Simulation summary

Dy₂Cr₂O₇ [I4₁/a, tetragonal] by PBE+U -> unit-cell edge length a 7.112 angstrom, lattice parameter c 10.04 angstrom
HfZr₂TaO₈ [P4̄m2, tetragonal] by DFT (LDA) (remark: doubtful) -> N(E) within ~0.4 eV of E_F 0.297 states/eV per atom
K2TaNbO6 [Fm-3m] by DFT (LDA) -> calculated direct band gap 1.704 eV
Al₂PAs [P3m1, trigonal], uniaxially strained by -1.6% along [0001] by DFT-PBEsol (remark: without LO-TO splitting) -> highest optical phonon frequency at Γ 422 1/cm
Nb₃Se₂Te₄ [P3m1, trigonal] by PBE+D3(BJ) -> N(E) within ~0.2 eV of E_F 0.681 states/eV per atom
Cr₅Fe₆AlO₁₆ [Cm, monoclinic] by PBE+U -> ΔE_f -2.14 eV per atom
Pb₄Al₂TaNbO₁₂ [I4/mmm, tetragonal], at the lattice parameters of Ba₄Al₂TaNbO₁₂ by DFT-PBE (remark: doubtful) -> calculated E_g 1.43 eV
MgZnSiO4 [I212121], +1% uniaxial strain along [010] by MACE-MPA-0 (machine-learned potential) -> E(ε) − E(0) 0.216 meV/atom, uniaxial tensile stress (negative in compression) 0.600 GPa
Zn6SeS2Te3 [P31m], +1.6% biaxial strain in the (0001) plane by DFT-PBEsol -> unit-cell edge length a 7.158 angstrom, lattice parameter c 6.629 angstrom, crystal density 5.183 g/cm3, mean nearest-neighbor separation 2.433 angstrom, shortest bond length from Zn to its first coordination sphere 2.322 angstrom, largest Zn–ligand distance in the first coordination shell 2.632 angstrom
stannite Cu₂ZnGeTe₄, biaxially strained by +2% in the (100) plane, cell otherwise fixed by DFT (r2SCAN) -> mean nearest-neighbor separation 2.614 angstrom, shortest bond length from Te to its first coordination sphere 2.588 angstrom, largest Te–ligand distance in the first coordination shell 2.704 angstrom
In₄PAs₃ [I2₁2₁2₁, orthorhombic] by GFN1-xTB (tight binding) -> total energy with respect to the P4̄m2-ordered phase -2.170 meV/atom
SrPbNd₄O₈ [Amm2, orthorhombic], ε_biax = +1.5% in the (010) plane by DFT-PBE -> mean atomic volume 17.2 Å^3/atom
Fe₂Pt₃Ni₃ [P4mm, tetragonal] by DFT-PBEsol -> ΔE_f -0.12 eV per atom
GdPtHgMg [F-43m], at 4.5 GPa by DFT-PBEsol -> net spin moment 1.78 μ_B/atom
Ca₃Hf₃Cd₂C₂ [P4̄m2, tetragonal] by DFT (r2SCAN) -> calculated E_g 0.00 eV
alpha-Sr3P2O8 [R-3m] by WC -> mean atomic volume 12.5 Å^3/atom [measured: volume 12.69 Å³/atom (diffraction)]
HfVSe₂Te₂, free-standing 2D crystal, uniaxially strained by +2% along a shortest lattice vector, transverse dimensions unchanged by DFT-PBEsol -> N(E) within ~0.2 eV of E_F 0.586 states/eV per atom, spin polarization around the Fermi energy 74.95 %, largest atomic spin magnetic moment 1.480 μB
PdPt₂NiSi₄ [Pm, monoclinic] by DFT (r2SCAN) -> unit-cell edge length a 5.458 angstrom, lattice parameter b 3.515 angstrom, lattice parameter c 5.943 angstrom, crystal density 9.722 g/cm3, mean nearest-neighbor separation 2.374 angstrom, lattice angle β of the conventional cell 90.06 degrees
K2AuP [Cmcm] by PBE0 -> calculated direct band gap 2.199 eV
TiVMoN₃ [P3m1, trigonal], 2 GPa by DFT-PBE -> N(E) within ~0.2 eV of E_F 0.502 states/eV per atom
NbP [P6̄m2, hexagonal] by DFT-PBEsol -> N(E) within ~0.2 eV of E_F 0.252 states/eV per atom, Fermi velocity averaged over the Fermi surface 3.161 10⁵ m/s, shear modulus (VRH average) 120.2 GPa, Young's modulus (Voigt–Reuss–Hill average) 300.4 GPa, E − E(I41md) 9.91 meV/atom, Poisson's ratio (Hill) 0.249
TaWMo [P3m1] by PW91 -> N(E) within ~0.2 eV of E_F 0.480 states/eV per atom, Fermi velocity averaged over the Fermi surface 7.160 10⁵ m/s
Sc₄YN₅ [I4/mmm, tetragonal] by PET-OMAD-S (machine-learned potential) -> mean atomic volume 11.8 Å^3/atom
Mn₅Ir₇B₃ [P2/m, monoclinic] by DFT-PBE -> net spin moment 0.00 μ_B/atom
MgCd₂ZnS₄ [P3m1, trigonal], ε_biax = +1.5% in the (0001) plane by DFT-PBEsol (remark: without LO-TO splitting) -> highest optical phonon frequency at Γ 366 1/cm
V3Co4NiSi4 [Pm], -2.4% biaxial strain in the (001) plane by WC -> net spin moment 0.13 μ_B/atom
Ca₂GeO₄ [P6₃mc, hexagonal] by DFT-PBE -> calculated E_g 3.03 eV
Ti2GeO6 [C2] by vdW-DF2 (remark: without LO-TO splitting) -> highest optical phonon frequency at Γ 887 1/cm
Ta2O5 [Pmmn], +1% biaxial strain in the (100) plane by PET-OMat-S (machine-learned potential) -> E(ε) − E(0) 2.920 meV/atom, half-trace of the in-plane stress tensor (compression negative) 3.187 GPa
HfZrN [Pmn2₁, orthorhombic] by PET-OMAD-S (machine-learned potential) -> ΔE_f -1.42 eV per atom
YAl3O6 [R3], +2.4% uniaxial strain along [0001] by PET-OMAD-S (machine-learned potential) -> E(ε) − E(0) 4.895 meV/atom, uniaxial tensile stress (negative in compression) 6.728 GPa
TiTa₂Al₉ [Fmmm, orthorhombic] by DFT-PBEsol -> lowest zone-center optical phonon frequency (negative if imaginary) 100.7 1/cm